DFT results

Compound; Symmetry; Case; Theory; Remark; Result; measured
Ba3Bi2O8; R-3m; -; DSH+SOC; -; theoretical direct band gap 4.341 eV; -
Lu2ZrO5; C2/c; -; HSE06; -; theoretical direct band gap 6.024 eV; -
cubic K₃NbSe₄; I4̄3m; -; r2SCAN-L; -; theoretical direct band gap 1.833 eV; -
tetragonal LuNbO₄; P4/nbm; -; DD-RSH-CAM; -; theoretical direct band gap 6.400 eV; -
SrMg3SnN4; Cm; +1.5% biaxial strain in the (001) plane; DD-r2SCANH; -; theoretical direct band gap 2.642 eV; -
2H-WSe₂; P6₃/mmc; -1% [112̄0] uniaxial strain; HSE06+D3(BJ); -; theoretical direct band gap 2.001 eV; unstrained WSe2 (P63/mmc): smallest direct gap 1.62 eV (spectroscopic ellipsometry)
wurtzite SiGe; -; P = 1.5 GPa; TASK; -; theoretical direct band gap 1.295 eV; -
trigonal Ga₄Te₃Se; P3m1; P = 3 GPa; r2SCAN+rVV10; -; theoretical direct band gap 0.647 eV; -
wurtzite-derived ZnSiN₂; -; -; DSH; doubtful: differences from other cells or methods may come from unequal k-meshes, smearings or other settings; theoretical direct band gap 5.873 eV; -
orthorhombic Lu₂S₂BrI; Pmm2; -; HSE06+D3; -; theoretical direct band gap 3.622 eV; -
tetragonal Cd₃ZnSe₄; P4̄m2; -; DD-RSH-CAM; -; theoretical direct band gap 2.079 eV; -
MgZn4SeTe4; Imm2; +2.4% uniaxial strain along [001]; TASK; -; theoretical direct band gap 2.624 eV; -
high-temperature hexagonal BaAl₂O₄; -; +3% [0001] uniaxial strain; HSE06; -; "theoretical direct band gap 5.735 eV; strain-induced change in total energy 7.966 meV per atom; uniaxial normal stress (compression negative) 5.818 GPa"; BaAl2O4 (P63): optical gap 6.5 eV (roughly, at 10 K, by ultraviolet excitation spectroscopy, on a powder)
LaSnSbO6; P312; -; HSE06; -; theoretical direct band gap 5.178 eV; -
trigonal B₃As₂Sb; P3m1; biaxially strained by -2.25% in the (101̄0) plane, cell otherwise fixed; HSE06; -; theoretical direct band gap 2.276 eV; -
rhombohedral Ba₂BiSbO₆; -; -; PBEsol; -; theoretical direct band gap 2.693 eV; -